Simulation summary

## PtSb2 (space group No. 225)
DFT (r2SCAN) results
atomic volume: 23.9 Å³/atom
expt.: PtSb2 (Pa-3): volume = 22.28 Å³/atom (diffraction)

## NbNi2 (space group No. 71)
DFT (r2SCAN) results
remark: without LO-TO splitting
highest optical phonon frequency at Γ: 239 cm^-1

## W2TiMoTe8 (space group No. 156)
LDA (VWN) results
D(E) averaged from about 0.4 eV below to about 0.4 eV above EF: 0.295 states/eV per atom

## CdPtSn2O6 (space group Cmmm)
OFR2 results
atomic volume: 12.7 Å³/atom

## Cu3AsSe4 (space group No. 215)
DFT (LDA) results
E_form: -0.12 eV per atom
expt.: Cu3AsSe4 (I-42m): formation enthalpy = -150 kJ/mol (at 298 K, by electromotive force measurements)

## CsRbKNaS2 (space group No. 25)
r²SCAN+D3(BJ) results
atomic volume: 31.5 Å³/atom

## InGa3P3Bi (space group No. 160)
hybrid DFT (HSE06) results
D(E) averaged from about 0.2 eV below to about 0.2 eV above EF: 0.034 states/eV per atom

## Ga2AlAsSe2S (space group Cm)
hybrid DFT (HSE06) results
calculated VBM–CBM gap: 1.82 eV